At the HSEsol level, CaMg2PdPt (space group Cmcm, orthorhombic) shows a computed E_gap of 0.00 eV. According to PBEsol+D3, Rb3NaAuICl2 (space group Pm, monoclinic) (strained +2.25% in shear between [100] and [010]) has a strain energy E_s of 0.315 meV atom⁻¹ and a shear stress τ of 0.141 GPa. At the r2SCAN+rVV10 level, fluorite-type PtAl2 (space group Fm-3m) (+2.25% shear strain between [001] and [110]) shows a mean density of states in a window of roughly ±0.2 eV centred on E_F of 0.377 states/eV per atom, a mean Fermi speed of 10.31 10⁵ m/s, a strain energy E_s of 1.434 meV atom⁻¹ and a shear stress τ of 1.129 GPa. At the r2SCAN level, WMoPtAl (space group F-43m, cubic) shows a mean density of states in a window of roughly ±0.2 eV centred on E_F of 0.706 states/eV per atom and a mean Fermi speed of 3.699 10⁵ m/s. According to TM, KMg4SbBi2 (space group P4/mmm, tetragonal) has a V/N of 30.2 Å^3/atom. According to LDA, Hf3S4Te2 (space group P-3m1, trigonal) has a V/N of 23.0 Å^3/atom. At the HSE06 level, BaCdTe2 (space group I-4m2, tetragonal) (using the BaCuTe2 cell parameters) shows a mean density of states in a window of roughly ±0.2 eV centred on E_F of 0.118 states/eV per atom. According to HSE06, MgZnO2 (space group P4/nmm) (-1% biaxial strain in the (001) plane) has a computed E_gap of 3.81 eV. When Mg0.5Zn0.5O (alloy) is measured, the band gap is 4.5 eV (film, metastable solid solution). At the r2SCAN+rVV10 level, SnGe3SeTe3 (space group Pm, monoclinic) (-0.5% (001) biaxial strain) (remark: without LO-TO splitting) shows a highest optical phonon frequency at Γ of 214 cm-1. At the vdW-DF2 level, Ti2V3Ni (space group R-3m) shows a V/N of 15.0 Å^3/atom. At the AM05 level, Ta2MoCN2 (space group Ama2) shows a mean density of states in a window of roughly ±0.4 eV centred on E_F of 0.218 states/eV per atom. At the r2SCAN level, ZnWO4 (zinc tungsten oxide) (space group P2/c, monoclinic) shows a V/N of 11.0 Å^3/atom. Experiment gives it a volume of 11.03 Å³/atom (diffraction). According to PBEsol, Mg3Pd6AgAu2 (space group C2/m, monoclinic) has a polycrystalline longitudinal sound velocity of 4.374 km/s, a shear sound speed (polycrystalline) of 2.114 km/s and a Debye temperature derived from elastic moduli of 283.8 K. According to PBEsol, Sc2S3 (scandium sesquisulfide) (space group R-3, rhombohedral) has a lowest ω_opt(Γ) (< 0 if imaginary) of 124.0 cm-1, a mean clamped-ion dielectric constant of 8.242, an orientationally averaged refractive index in the long-wavelength limit of 2.871 and a n_e − n_o of -0.130. At the r2SCAN level, Ba2TcH7 (space group Cm, monoclinic) shows a V/N of 14.3 Å^3/atom. At the DD-r2SCANH level, AlSbO4 (aluminium antimonate) (space group P3121, trigonal) shows a computed direct band gap of 6.950 eV. According to GLLB-SC, chalcopyrite MgSiAs2 (space group I-42d) (-0.8% biaxial strain in the (100) plane) has a computed direct band gap of 2.159 eV. In the lab, unstrained MgSiAs2 (I-42d) shows a band gap of 1.83 eV. At the HSEsol level, ordered MgSe0.5Te0.5 (space group R-3m, rhombohedral) shows a computed direct band gap of 2.044 eV. According to bond-order (force field), zinc blende cadmium(II) selenide (-3% (110) biaxial strain) has a V/N of 26.8 Å^3/atom. Experiment gives unstrained CdSe (P63mc) a volume of 28.05 Å³/atom (diffraction). At the LDA level, NaCdAs (space group P-6m2) shows a mean density of states in a window of roughly ±0.2 eV centred on E_F of 0.087 states/eV per atom, a Voigt–Reuss–Hill shear modulus of 8.26 GPa, a VRH Young's modulus of 23.02 GPa, an elastic modulus C11 of 103.8 GPa, an elastic modulus C12 of 66.55 GPa and an elastic modulus C13 of 4.82 GPa. At the vdW-DF3-opt1 level, InGa3PAs3 (space group Pmm2, orthorhombic) shows an E_f of -0.28 eV atom⁻¹. According to HSE06, InGaPAs (space group Pm) has a computed direct band gap of 1.118 eV. At the r2SCAN level, ordered Rb0.5K2.5P (space group P3m1, trigonal) shows a V/N of 35.8 Å^3/atom. At the PBEsol level, AlGeO3 (space group P-31m, trigonal) shows a Debye temperature derived from elastic moduli of 601.4 K.